Calculations on Ge2BiSbS5 (Cm) (-1.5% uniaxial strain along [001]) with r2SCAN meta-GGA yield a volume of 24.7 Å3/atom.
Calculations on orthorhombic Mo3ReSe8 (#25) with r2SCAN+rVV10 yield a volume of 20.6 Å3/atom.
Calculations on monoclinic Hf3SiO8 (#12) with MACE-MPA-0 (machine-learned potential) yield a volume of 11.4 Å3/atom.
With DFT (PBEsol), we obtain for tetragonal K2BiNbO6 (#123) (external pressure of 10 GPa) a volume of 12.8 Å3/atom.
Calculations on KH2PO3Te (Cm) (+1.2% uniaxial strain along [010]) with PET-MAD-S 1.6 (machine-learned potential) yield a volume of 16.8 Å3/atom.
Calculations on trigonal PbZnSe2 (#156) with DFT (PBE) yield a volume of 30.8 Å3/atom.
In experiments on La3In (Pm-3m), the volume is 32.88 Å³/atom (diffraction). Calculations on L12 La3In (#221) with r2SCAN meta-GGA yield a volume of 32.7 Å3/atom.
Calculations on rhombohedral Al3GaO6 (#146) with DFT-LDA yield a volume of 8.6 Å3/atom.
Calculations on rhombohedral RuMn3Te8 (#148) with PET-OMat-S (machine-learned potential) yield a volume of 21.7 Å3/atom.
Calculations on tetragonal Hf2SnSiO8 (#119) with MACE-MPA-0+D3(BJ) (machine-learned potential) yield a volume of 12.1 Å3/atom.
With DFT (PBEsol), we obtain for monoclinic Cd2Zn6S6TeSe (#6) (+2% biaxial strain parallel to (100)) a volume of 22.5 Å3/atom.
With DFT (PBEsol), we obtain for RbAgI2 (P-3m1) a volume of 35.4 Å3/atom.
Calculations on orthorhombic In3GaSb4 (#38) (external pressure of 6 GPa) with DFT (PBE) yield a volume of 31.0 Å3/atom.
Calculations on SiIn (P63mc) with rSCAN yield a volume of 26.8 Å3/atom.
When LiH (Fm-3m) is measured, the volume is 8.16 Å³/atom (diffraction). With DFT (PBEsol), we obtain for cubic LiH (#225) a volume of 7.9 Å3/atom.
With GFN1-xTB (tight binding), we obtain for rhombohedral HfTi4C2N3 (#160) a volume of 9.8 Å3/atom.
With PET-OMAD-S (machine-learned potential), we obtain for monoclinic Pb2Ge3Si3 (#8) a volume of 25.4 Å3/atom.
Calculations on hexagonal Y2VN2O2 (#187) (external pressure of 2.5 GPa) with DFT (PBE) yield a volume of 12.9 Å3/atom.
When unstrained Mo2CoS4 (C2/m) is measured, the volume is 15.82 Å³/atom (diffraction). With GFN1-xTB (tight binding), we obtain for monoclinic Mo2CoS4 (#12) (-1% biaxial strain parallel to (010)) a volume of 15.8 Å3/atom.
Calculations on tetragonal HfMoO5 (#107) (external pressure of 7.5 GPa) with DFT (PBEsol) yield a volume of 18.0 Å3/atom.
With DFT (PBEsol), we obtain for orthorhombic TaNbAsP (#44) a volume of 16.3 Å3/atom.
Experimentally, InGaO3 (P63/mmc) has a volume of 11.42 Å³/atom (diffraction). With DFT (PBEsol), we obtain for rhombohedral InGaO3 (#161) a volume of 11.1 Å3/atom.
Calculations on tetragonal MgHgS2 (#115) with RPBE yield a volume of 25.8 Å3/atom.
Calculations on triclinic TiSi2GeO8 (#2) with DFT (PBEsol) yield a volume of 8.8 Å3/atom.